monoclinic CoNiGeSi (P21), ε_[100] = +2.4%, uniaxial
functional: DFT (PBE)
computed energy gap: 0.00 eV

rhombohedral ordered Al1.5Ga0.5O3 (R-3), (0001) plane strained biaxially by +2%
functional: DFT-LDA
computed energy gap: 4.37 eV
experiment: Al1.5Ga0.5O3 (alloy, R-3c): band gap = 7.88 eV (film, XPS energy-loss onset)

lead(II) oxide, freestanding sheet, uniaxial strain ε_yy = -3%, y in-plane and ⊥ shortest lattice vector
functional: HSE06@PBE
computed energy gap: 3.56 eV

monoclinic ordered In0.75Al0.25As (Cm), strained +2.25% in shear between [001] and [010]
functional: GW (G0W0 from PBE)
computed energy gap: 0.91 eV

LiOH (P4/nmm)
functional: HSE06@PBE
computed energy gap: 6.23 eV

monoclinic WMo3Se3Te5 (Pm), (001) plane strained biaxially by +3%
functional: DFT (PBE)
computed energy gap: 0.00 eV

monoclinic TaMo2ReS8 (tantalum molybdenum rhenium sulfide) (P2/m), P = 1.5 GPa
functional: rev-vdW-DF2
computed energy gap: 0.00 eV

orthorhombic CoNi2Si6 (cobalt nickel silicide) (Immm), P = 5 GPa
functional: r2SCAN meta-GGA
computed energy gap: 0.00 eV

hexagonal cadmium sulfide (P63mc)
functional: PBE0@PBE
computed energy gap: 2.78 eV
experiment: CdS (phase not stated): band gap = 2.4 eV (bulk macrocrystals)

orthorhombic Cu6STe5 (Pmm2)
functional: r2SCAN meta-GGA
computed energy gap: 0.00 eV

orthorhombic lanthanum dititanate (Cmc21)
functional: r²SCAN+SOC
computed energy gap: 3.28 eV
experiment: La2Ti2O7 (P21): optical gap = 4.0 eV

cubic KO4Cl (F-43m)
functional: HSE06 hybrid DFT
computed energy gap: 6.91 eV
experiment: KO4Cl (Pnma): band gap = 6.0 eV (approximate value)

tetragonal K2SnGeCl6 (P4/mmm), P = 2 GPa
functional: DFT (PBEsol)
computed energy gap: 0.00 eV

orthorhombic BAl3As4 (Amm2)
functional: LAK
computed energy gap: 0.97 eV

trigonal Mg3Cd3SeTe5 (P3m1), biaxially strained by +3.6% in the (10-10) plane, cell otherwise fixed
functional: DFT (PBEsol)
computed energy gap: 0.50 eV

tetragonal HfZrTi2O8 (hafnium zirconium titanium oxide) (I-4), (001) plane strained biaxially by -1.2%
functional: mBJ
computed energy gap: 4.18 eV